* Sc2AlGe in Fm-3m: PBEsol cell volume per atom 19 Å³ per atom
* GeSb2I2 in R-3m, temperature: 300, bands: hse06, carriers: holes, doping: 19: derived from HSE06 and from r2SCAN's bands fitted to HSE06's (with spin-orbit coupling) calculated band gap in the presence of spin-orbit coupling 1.04 eV
* InGa3Te4 in R3m: HSE06+D3 cell volume per atom 30 Å³ per atom
* KCuH2 in C2/c: r²SCAN magnetic moment per atom 0.0 μB per atom
* Li2Zr(CN2)3 in R-3c: r2SCAN, of the electrons alone birefringence magnitude 0.787, index of refraction (n) 2.119
* HfBeB in I41md: r²SCAN magnetic moment per atom 0.0 μB per atom
* HfIrGe in Pnma, element: Ge: PBEsol, harmonic PBEsol rms displacement of Ge along one axis at 298 K 0.068 Å
* Ba2Pt in R-3m: anisotropic Eliashberg theory in PBEsol superconducting transition temperature from anisotropic Eliashberg theory 0.0 K
* anti-Ruddlesden-Popper Ba4Sb2O: r²SCAN average effective mass of the heavier carrier 0.40 m_e
* AuSn2 in I4/mcm: r²SCAN cell volume per atom 24 Å³ per atom [measured: AuSn2 (Pbca): volume 23.72 Å³/atom (diffraction)]
* IrBe2Si in Pmmn: r²SCAN magnetic moment per atom 0.0 μB per atom
* Hg2SnF4 in I4/mmm: r²SCAN cell volume per atom 23 Å³ per atom
* Ra3BaPt2 in R3m: PBEsol with the coupling to phonons electronic heat capacity coefficient γel 6.16 mJ/(mol K²)
* Sc2Zr4Ir3Al in P4/mbm: r²SCAN mass density 8.79 g/cm³, energy relative to the most stable decomposition products 150 meV/atom, cohesive energy per atom 6.26 eV per atom, total density of states (TDOS) at EF 0.65 per eV per atom
* AgGeI3 in P6322: r2SCAN+rVV10 cell volume per atom 33 Å³ per atom
* TbCo2Si2 in I4/mmm: r²SCAN formation energy from the elements -0.8 eV per atom
* CaMgN2H2 in P3m1: r²SCAN maximum electromechanical coupling coefficient k_t² 19.9 %, maximum longitudinal piezoelectric coefficient d33 79.1 pC/N, highest longitudinal piezoelectric stress constant 1.55 C/m2, maximum e31,f 2.88 C/m2, piezoelectric voltage coefficient g33 along the direction of its maximum 292.3 mV m/N, maximum energy harvesting figure of merit e31,f²/ε 41.5 GPa
* Nb2MoOs in Fm-3m: PBEsol with the coupling to phonons electronic heat capacity coefficient γel 5.37 mJ/(mol K²)
* AgHg2PBr2 in I-42d: HSE06 calculated VBM–CBM gap 1.9 eV
* chalcopyrite ZGP: HSE06 calculated VBM–CBM gap 1.9 eV [measured: band gap 2.2 eV (chalcopyrite, 298 K)]
* BeHI in Cmc21: r2SCAN+rVV10 mass density 3.80 g/cm³, energy relative to the most stable decomposition products -12 meV/atom, cohesive energy per atom 2.94 eV per atom
* NbOBr2F in Imm2: r2SCAN+D4 magnetic moment per atom 0.0 μB per atom
* SiHCl in Pnma: r2SCAN+rVV10 mass density 1.70 g/cm³, cohesive energy per atom 3.37 eV per atom
* K2ZnTiSe4 in C2: r2SCAN+rVV10 mass density 3.67 g/cm³, energy relative to the most stable decomposition products 5 meV/atom, cohesive energy per atom 3.69 eV per atom